DFT results

Q: What does PBEsol give for NiSi in Pmmn (+0.5% uniaxial strain along [010])?
A: The volume is 11 Å³/atom.
Experiment gives unstrained NiSi (Pnma) a volume of 12.15 Å³/atom (diffraction).